Computed values

| Crystal | Space group | Case | Theory | Atomic volume [A^3/atom] | expt. |
|---|---|---|---|---|---|
| Nb4Ru | Fmmm | - | DFT (PBEsol) | 16.7 | - |
| Ir5Pt3 | P4/mmm | - | PET-MAD-S 1.6 (machine-learned potential) | 14.6 | - |
| CdHg3Zn2Se6 | Cm | - | PET-OMAD-S (machine-learned potential) | 26.5 | - |
| Rb2Li2CaZnSe4 | C222 | - | PBEsol+D3(BJ) | 25.0 | - |
| NaN3 | R-3m | - | MS-PBEl | 15.6 | - |
| Ga4P3Bi | P-43m | - | PBEsol+D3(BJ) | 22.4 | - |
| CsRbCaBrI3 | Imm2 | - | r2SCAN meta-GGA | 47.1 | - |
| rutile titanium dioxide | P42/mnm | - | HSE06 hybrid DFT | 10.3 | volume = 10.41 Å³/atom (diffraction) |
| rhombohedral yttrium oxyfluoride | R-3m | - | SevenNet-0 (machine-learned potential) | 13.5 | volume = 13.10 Å³/atom (diffraction) |
| BaAuCd3 | I4mm | - | DFT-LDA | 25.1 | - |
| Au2Al2SeS3 | P1 | - | r2SCAN meta-GGA | 19.6 | - |
| AgTlGeF6 | P312 | -1.5% biaxial strain in the (0001) plane | r2SCAN meta-GGA | 17.8 | - |